With r2SCAN meta-GGA, we obtain for Sc2NiPt [Fm-3m] a formation enthalpy of -0.91 eV atom⁻¹.
Calculations on gamma-In2S3 [P-3m1] with r2SCAN+rVV10 yield an atomic volume of 22.7 Å³/atom. Experiment gives In2S3 (R-3c) a volume of 21.83 Å³/atom (diffraction).
With DFT (PBEsol), we obtain for Ga₂SnO₄ [Ama2] an average electron effective mass of 0.98 m_0.
With r2SCAN meta-GGA, we obtain for LiPd4Al3 [Im-3m] a formation enthalpy of -0.86 eV atom⁻¹.
With r2SCAN+rVV10, for the best-conducting or the mean polarisation, we obtain for CsPt₂Bi₂ [I4/mmm] a lowest plasmon energy for the most conductive or the average polarisation of 1.49 eV.
Calculations on Li₄O(O₂) [P6̄m2] with r2SCAN meta-GGA yield a magnetic moment of 0.00 μB/atom.
Calculations on RbAuBr3 [C2/m] with r2SCAN+rVV10 yield an atomic volume of 32.5 Å³/atom. When it is measured, the volume is 33.93 Å³/atom (diffraction).
With r2SCAN+rVV10, we obtain for moissanite-6H (silicon carbide) a density ρ of 3.23 g/cm^3, an energy relative to competing phases of -324 meV/atom and a cohesion energy of 6.59 eV atom⁻¹. Measurements on SiC (P63mc) find a density of 3.21 g/cm³ (6H) and a cohesive energy of 6.34 eV per atom (6H).